Computed values

In experiments on In2Se3 (beta' (monoclinic, layered), C2/m), the bulk modulus is 41.7 GPa (powder, synchrotron XRD in diamond anvil cell). According to r²SCAN+rVV10, In2Se3 (space group P-3m1) has a bulk modulus of 30 GPa. At the r²SCAN+U level, Sr2FeReO6 (space group C2/m) shows a bulk modulus of 143 GPa. According to r2SCAN, V2MoO8 (space group C2/m) (remark: In frozen waves, with the same functional and other k-points, the mode nearest to the one at 323i cm⁻¹ lies at 301i, so that frequency is doubtful) has a bulk modulus of 168 GPa. According to r2SCAN, HfO(SO4) (space group Pnma) has a bulk modulus of 113 GPa. At the r²SCAN+U level, CuCoF4 (space group Cmmm) shows a bulk modulus of 121 GPa. At the r2SCAN level, Mg3Sn2O7 (space group Cmc2_1) shows a bulk modulus of 161 GPa. At the r2SCAN level, LaCo2AsN (space group Cmcm) (remark: In frozen waves, with the same functional and other k-points, the mode nearest to the one at 474 cm⁻¹ lies at 494, so that frequency is doubtful) shows a bulk modulus of 138 GPa. According to r2SCAN, WCo3 (space group P-6m2) has a bulk modulus of 223 GPa.